Simulation summary

* Pb2Si4C5Ge (Cm): LAK (remark: doubtful: it includes the strain energy of another functional's geometry) enthalpy of formation 0.52 eV/atom
* RbGeCl3 (P21/m): MS2 (remark: doubtful: it includes the strain energy of another functional's geometry) enthalpy of formation -1.42 eV/atom
* orthorhombic bismuth triselenide (100) surface, 11.7 Å thick film: HSE06@PBE computed Eg 1.55 eV [experimental value: bulk Bi2Se3 (quintuple-layer structure, R-3m): band gap 0.3 eV (ARPES)]
* Cs3HF2 (Immm): SevenNet-l3i5 (machine-learned potential) GH 7.35 GPa, Young's modulus E in the Hill approximation 18.29 GPa, Voigt-Reuss-Hill Poisson ratio ν_VRH 0.244, polycrystalline longitudinal elastic wave velocity vl 2.334 km/s, polycrystalline shear wave velocity 1.359 km/s, Debye temperature ΘD from the average sound velocity 143.8 K
* beta-MoB2 (R-3m), C substituting for B (site 1 of 2), 1 in 16: PBE density of states within about 0.4 eV of the Fermi energy 0.288 states/eV per atom
* NbWSSe3 (P3m1), neutral W vacancy (V_W), 24-site supercell: PBE+D3(BJ) density of states within about 0.4 eV of the Fermi energy 0.690 states/eV per atom
* w-boron nitride (10-10) surface (P63mc), 8.8 Å thick film: PET-OMat-S (machine-learned potential) surface formation energy 2.05 J m-2
* rhombohedral LaOF (R-3m), (11-20) surface, 6.0 Å film: WC surface formation energy 1.03 J m-2
* In3Al2P3As2 (R3m), Te substituting for As (next to 1 Al and 3 In), 25% Te: optB88-vdW computed occupied-unoccupied gap 0.000 eV
* Heusler TiRu2Al (Fm-3m), (110) surface, 4.3 Å film: LDA electron work function 4.89 eV
* δ-TiH2 (Fm-3m): r2SCAN V/N 7.1 Å^3/atom [experimental value: volume 7.25 Å³/atom (diffraction)]
* ordered In0.5Ga0.5As0.5Sb0.5 (R3m): PBE density of states within about 0.4 eV of the Fermi energy 0.121 states/eV per atom
* Ga2TeS, sheet: LDA (remark: doubtful) IP 5.34 eV
* KF (potassium fluoride) (Fm-3m), neutral F vacancy (V_F), 32-atom cell, F-rich growth conditions: rVV10 (remark: doubtful: it includes the strain energy of another functional's geometry) formation energy E_f 6.57 eV
* ordered Si0.875Ge0.125 (P-43m), neutral antisite Ge on the Si sublattice (Ge_Si) (next to 1 Ge and 3 Si), 32-atom cell, Si-rich growth conditions: PET-MAD-S 1.6 (machine-learned potential) formation energy E_f -0.01 eV
* ordered Cd0.5Zn0.5Se (11-20) surface (R3m), 12.6 Å thick film: r2SCAN computed Eg 1.75 eV [experimental value: bulk Cd0.5Zn0.5Se (alloy, F-43m): band gap 2.1 eV (experimental value quoted from Adachi's 2009 compilation)]
* 1T-HfS2 (P-3m1), sheet, 3 layers: LDA cleavage energy Ecl 0.21 J m-2
* Ga2O3 (gallia), slab model of the (100) surface, thickness ≈ 12 Å, In substituted for the outermost Ga: r2SCAN electron affinity χ 3.96 eV
* ZrFe6SiGe5 (P-6m2): TPSS (remark: doubtful: it includes the strain energy of another functional's geometry) alloy formation enthalpy from the P6/mmm parent compounds ZrFe6Ge6 and ZrFe6Si6 -9.432 meV per atom
* CoAl6 (Immm), (110) surface, 11.3 Å film: r2SCAN (remark: doubtful: it includes the strain energy of another functional's geometry) surface formation energy 1.08 J m-2
* GeSi5C5Sn (Cm), neutral antisite Ge on the Si sublattice (Ge_Si) (next to 3 C and 1 Ge), 36-atom cell, μi = μi(pure element): PBE+D3(BJ) (remark: doubtful: it includes the strain energy of another functional's geometry) formation energy E_f 0.78 eV
* ordered CdS0.6Se0.4 (Cm): r2SCAN computed largest spacing between adjacent energy levels near the Fermi level 1.140 eV, computed occupied-unoccupied gap 1.140 eV
* perovskite BaZrS3 (Pnma), (001) surface, 10.5 Å film: HSE06 (remark: doubtful: a label or description may not fit the structure that was computed) IP 6.34 eV
* ordered Si0.5Ge0.5O2 (C2221): HSE06+D3(BJ) computed Eg 6.43 eV
* SiC (Imm2), under -3% of biaxial strain in the (110) plane: optB88-vdW computed largest spacing between adjacent energy levels near the Fermi level 1.185 eV, computed occupied-unoccupied gap 1.185 eV [experimental value: unstrained SiC (4H): band gap 3.2 eV (approximate value)]
* Pb3Si2GeCl18 (R32): PBE+D3(BJ) V/N 29.8 Å^3/atom
* Re2WO9 (P-3m1): MACE-MPA-0 (machine-learned potential) V/N 13.9 Å^3/atom
* ferroelectric LN (11-20) surface (R3c), 5.2 Å thick film: HSE06@PBE IP 7.50 eV
* ordered Sc0.5Al0.5N (P-3m1), substitutional Sn impurity at the Sc site (Sn_Sc) (site 1 of 2), 1/12 substitution: r2SCAN+rVV10 computed largest spacing between adjacent energy levels near the Fermi level 0.817 eV, computed occupied-unoccupied gap 0.000 eV
* TaSiC2 (P3m1), neutral Si vacancy (V_Si), 36-site supercell: PBE density of states within about 0.4 eV of the Fermi energy 0.331 states/eV per atom
* K2NiF4-type Ba2ZrO4: PBEsol V/N 16.6 Å^3/atom [experimental value: volume 17.16 Å³/atom (diffraction)]
* FeCl3 (P312): rev-vdW-DF2 magnetic moment per atom 1.25 Bohr magnetons per atom